DFT results

Calculations on monoclinic Bi2O3 with DFT-r2SCAN yield a static ε_r of 31.8. Experimentally, it has a static permittivity of 18.2 (298 K, at 2 MHz).

Calculations on Mg3V2O8 in Cmce (-1% biaxial strain in the (001) plane) with DFT-PBEsol yield a static ε_r of 9.2. Experiment gives unstrained Mg3V2O8 (orthorhombic, Cmce) a static permittivity of 9.1 (ceramic, microwave frequency, sintered at 1050 C).

With r²SCAN+D4, we obtain for rhombohedral As2BaMg2O8 in R-3 a static ε_r of 9.6.

With DFT-r2SCAN, we obtain for tetragonal ordered Sr0.25Ca0.75S in P4/mmm (ε_[110] = -1.5%, uniaxial) a static ε_r of 11.2.

Calculations on rhombohedral AgCa2Cl6Li in R3 with DFT-PBEsol yield a static ε_r of 8.5.

With DFT-PBEsol, we obtain for rutile GeO2 in P42/mnm (-1.5% biaxial strain in the (110) plane) a static ε_r of 13.6. As measured, unstrained GeO2 (P42/mnm) has a static permittivity of 14.5 (single crystal, in the basal plane, infrared reflectance).

Calculations on orthorhombic K2LiNaTe4Zn2 in C222 with DFT-PBEsol yield a static ε_r of 14.9.

With DFT-PBEsol, we obtain for tetragonal ordered Mg0.5Cd0.5O in I-42d (remark: doubtful) a static ε_r of 8.5.

Calculations on orthorhombic As2O5Zr in Cmc21 with DFT-PBEsol yield a static ε_r of 11.4.

Calculations on KScS2 in R-3m with DFT-r2SCAN yield a static ε_r of 13.0.

Calculations on monoclinic AsCd2ClI2Mg in Pm with DFT-r2SCAN yield a static ε_r of 8.0.

With DFT-r2SCAN, we obtain for LaAlO3 in R-3 a static ε_r of 21.6. When LaAlO3 (R-3c) is measured, the static permittivity is 24 (single crystal, 300 K, at 10 GHz).